When NdI2Br (C2/m) is calculated with r2SCAN+rVV10 shifted to the HSE06 gap, the refractive index n for 589 nm light polarised at 44° to the c axis is 2.04, the refractive index nb at 589 nm is 2.07 and the 589 nm refractive index along an indicatrix axis inclined at 24° to a is 2.13.

When ScAu6Si2 (No. 123) is calculated with DFT-r2SCAN, the ⟨V_Bader⟩(Sc) is 12.2 Å³, the ⟨V_Bader⟩(Au) is 19.7 Å³ and the ⟨V_Bader⟩(Si) is 13.8 Å³.

We ran r2SCAN+U+rVV10 on RbMnBrCl2 (R-3m) and found that its effective hole mass parallel to the ab plane is 3.1 m0.

When Bi2CuO4 (I4/mmm) is calculated with DFT-r2SCAN, the average volume per atom is 13.7 Å^3/atom. Experiment gives Bi2CuO4 (P4/ncc) a volume of 14.96 Å³/atom (30 K, diffraction).